When WSbBr (space group P-6m2) is calculated with PBE+D3(BJ), the volume is 21.4 Å³/atom.
We ran PBEsol on cubic La<sub>2</sub>ScGaO<sub>6</sub> (space group Fm-3m, No. 225) (15 GPa) and found that its volume is 11.4 Å³/atom.
We ran PBEsol on cubic SnSTe (space group F-43m, No. 216) and found that its volume is 27.9 Å³/atom.
We ran r2SCAN on Cl$_{6}$K$_{2}$NaSb (space group Fm$\bar{3}$m, No. 225) and found that its volume is 29.8 Å³/atom.
We ran MACE-MPA-0 (machine-learned potential) on tetragonal GaTiTaO<sub>6</sub> (space group P4<sub>2</sub>nm, No. 102) and found that its volume is 11.0 Å³/atom.
When Nb (space group Im-3m) (-0.75% biaxial strain in the (001) plane) is calculated with PET-OMAD-S (machine-learned potential), the volume is 17.4 Å³/atom. As measured, unstrained Nb (Im-3m) has a volume of 17.98 Å³/atom (diffraction).
When monoclinic Sb<sub>4</sub>Bi<sub>3</sub>Br<sub>3</sub> (space group C2/m, No. 12) is calculated with PET-OMat-S (machine-learned potential), the volume is 35.2 Å³/atom.
When rhombohedral BaTiO<sub>3</sub> is calculated with SevenNet-l3i5 (machine-learned potential), the volume is 13.6 Å³/atom. In experiments on it, the volume is 12.83 Å³/atom (diffraction).
We ran PBE on rhombohedral InGa<sub>2</sub>AlAs<sub>4</sub> (space group R3m, No. 160) and found that its volume is 25.1 Å³/atom.
We ran LDA on B2 RuTi (space group Pm-3m) and found that its volume is 13.9 Å³/atom. Measurements on RuTi (Pm-3m) find a volume of 14.42 Å³/atom (diffraction).
When orthorhombic TaNbSe<sub>5</sub> (space group Amm2, No. 38) is calculated with PBEsol, the volume is 27.6 Å³/atom.
We ran PBE on monoclinic Ge<sub>3</sub>Si<sub>7</sub> (space group Cm, No. 8) (under uniaxial strain of -0.8% in the [010] direction) and found that its volume is 21.3 Å³/atom.
We ran PET-OMAD-S (machine-learned potential) on rhombohedral AgCuCl<sub>2</sub> (space group R3m, No. 160) (1.5 GPa) and found that its volume is 20.5 Å³/atom.
When tetragonal FeGa<sub>2</sub> (space group P4/mmm, No. 123) is calculated with RPBE, the volume is 15.6 Å³/atom.
When monoclinic Sn<sub>2</sub>STe (space group Cm, No. 8) is calculated with PBE, the volume is 29.0 Å³/atom.
When rhombohedral Ba<sub>3</sub>LaTa<sub>3</sub>O<sub>12</sub> (space group R3m, No. 160) is calculated with AM05, the volume is 13.7 Å³/atom.
We ran PET-OMat-S+D3(BJ) (machine-learned potential) on 24R-SiC (4 GPa) and found that its volume is 10.1 Å³/atom. In the lab, SiC (24-layer polytype, R3m) at ambient pressure shows a volume of 10.37 Å³/atom (diffraction).
When trigonal CdZnTe<sub>2</sub> (space group P3m1, No. 156) is calculated with Stillinger-Weber (force field), the volume is 31.0 Å³/atom.
When cubic Li<sub>2</sub>O (space group Pn-3m, No. 224) is calculated with PBEsol, the volume is 11.8 Å³/atom. Experimentally, Li2O (Fm-3m) has a volume of 8.19 Å³/atom (diffraction).
We ran rigid-ion Morse (force field) on orthorhombic ZrO<sub>2</sub> (space group Pca2<sub>1</sub>, No. 29) ((001) biaxial strain, ε = -3%) and found that its volume is 11.0 Å³/atom. In the lab, unstrained ZrO2 (Pca21) shows a volume of 11.28 Å³/atom (diffraction).
We ran SevenNet-0 (machine-learned potential) on trigonal Zr<sub>2</sub>Nb<sub>4</sub>C<sub>3</sub>N<sub>3</sub> (space group P3m1, No. 156) ((10-10) biaxial strain, ε = +1.2%) and found that its volume is 11.8 Å³/atom.
When tetragonal Na<sub>3</sub>TaO<sub>8</sub> (space group I-42m, No. 121) is calculated with LDA, the volume is 11.5 Å³/atom.
When tetragonal EuPdPtAs<sub>2</sub> (space group P4/nmm, No. 129) is calculated with PBE, the volume is 19.9 Å³/atom.
When fluorite-type TiH<sub>2</sub> is calculated with PET-MAD-S 1.6 (machine-learned potential), the volume is 7.2 Å³/atom. Experimentally, TiH2 (Fm-3m) has a volume of 7.42 Å³/atom (diffraction).